{"compound": "tetragonal Zn2Cd2SeTe3", "space_group": "P-4m2", "method": "r2SCAN", "remark": "without LO-TO splitting", "highest optical phonon frequency at Γ [cm⁻¹]": 193}
{"compound": "tetragonal PtW2", "space_group": "I4/mcm", "method": "HSE06", "remark": "without LO-TO splitting", "highest optical phonon frequency at Γ [cm⁻¹]": 286}
{"compound": "cubic Pt3Ni", "space_group": "Pm-3m", "system": "on the lattice of TaPt3", "method": "LDA", "lowest zone-center optical phonon frequency (negative if imaginary) [cm⁻¹]": 96.69}
{"compound": "MgSc2GeO6", "space_group": "P-3m1", "system": "+1.6% biaxial strain in the (0001) plane", "method": "rigid-ion Morse (force field)", "remark": "without LO-TO splitting", "highest optical phonon frequency at Γ [cm⁻¹]": 916}
{"compound": "delafossite InAgO2", "space_group": "R-3m", "system": "-1% uniaxial strain along [11-20]", "measured": "unstrained InAgO2 (R-3m): volume 14.63 Å³/atom (diffraction)", "method": "mBEEF", "average volume per atom [A^3/atom]": 14.9}
{"compound": "orthorhombic AlFe3Ge2", "space_group": "Cmmm", "method": "r²SCAN+rVV10", "average volume per atom [A^3/atom]": 14.4}
{"compound": "tetragonal PdLaP", "space_group": "I41md", "method": "PET-OMat-S (machine-learned potential)", "Hill-averaged shear modulus G_H [GPa]": 35.31, "modulus of elasticity (Hill average) [GPa]": 94.73, "elastic modulus C11 [GPa]": 143.3, "elastic modulus C12 [GPa]": 76.03, "elastic modulus C13 [GPa]": 73.81, "elastic modulus C33 [GPa]": 163.8}
{"compound": "Tl", "space_group": "P63/mmc", "measured": "bulk modulus 35.9 GPa (hcp)", "method": "PBEsol", "bulk modulus [GPa]": 36}
{"compound": "Co4PtNi", "space_group": "P6/mmm", "system": "at 12 GPa", "method": "PET-OMat-S (machine-learned potential)", "lowest zone-center optical phonon frequency (negative if imaginary) [cm⁻¹]": 90.44}
{"compound": "Ag2Al2Se3Te", "space_group": "C2", "method": "AK13", "remark": "doubtful", "reciprocal of the direction-averaged inverse hole effective mass [m₀]": 0.782}
{"compound": "tetragonal ZnPbMg2Se4", "space_group": "I-42m", "system": "on the lattice of Mg2HgZnSe4", "method": "LDA", "computed E_g^dir [eV]": 1.868}
{"compound": "orthorhombic ZnCu2SiS4", "space_group": "Pmn21", "system": "+0.75% biaxial strain in the (001) plane", "method": "PBEsol", "E_strained − E_unstrained [meV/atom]": 1.061, "mean in-plane stress σ_∥ (positive = tensile) [GPa]": 1.281}
{"compound": "chalcopyrite ZnGeAs2", "measured": "volume 22.40 Å³/atom (diffraction)", "method": "TM", "average volume per atom [A^3/atom]": 22.2}
{"compound": "LiNi2Au9", "space_group": "P-3m1", "method": "r2SCAN", "computed band gap [eV]": 0.00}
{"compound": "tetragonal NiNb", "space_group": "P4/mmm", "system": "on the lattice of VNi", "method": "r2SCAN", "mean density of states in a window of roughly ±0.2 eV centred on E_F [states/eV per atom]": 0.595, "⟨v_F⟩ [10⁵ m/s]": 5.893, "largest on-site spin moment [μ_B]": 0.000}
{"compound": "SrPbCl4", "space_group": "P4/mmm", "method": "MS1", "average volume per atom [A^3/atom]": 29.1}